Crystal	Symmetry	experiment	Functional	Formation energy [eV/atom]
orthorhombic Tb2ReC2 (terbium rhenium carbide)	Pnma	-	r2SCAN meta-GGA	-0.55
orthorhombic LiCd5As3Se	Ibca	-	r2SCAN+rVV10	-0.37
MgTi2C	P63/mmc	-	GGA-PBEsol	-0.50
PdPtS2	Pmna	-	r2SCAN meta-GGA	-0.50
Te5S	C2	-	r2SCAN+rVV10	0.01
orthorhombic ScZr2Rh2PtIn3	Amm2	-	DFT-LDA	-0.75
monoclinic ZrNbVWO10	P2	-	r2SCAN+rVV10	-2.76
AgAu3Si4P4	P63mc	-	r2SCAN meta-GGA	-0.20
rhombohedral TlBiSe2 (thallium bismuth selenide)	R-3m	-	r2SCAN+rVV10	-0.51
trigonal LiAlP2S6	P-31c	-	HSE06+D3	-0.78
CdZnSeS	P3m1	-	r2SCAN+rVV10	-0.81
tetragonal Zr-Al compound Zr3Al2	P42/mnm	formation enthalpy = -0.5079 eV/atom (tetragonal Al2Zr3 type (tP20), 298 K, solution calorimetry in liquid Al)	r2SCAN meta-GGA	-0.44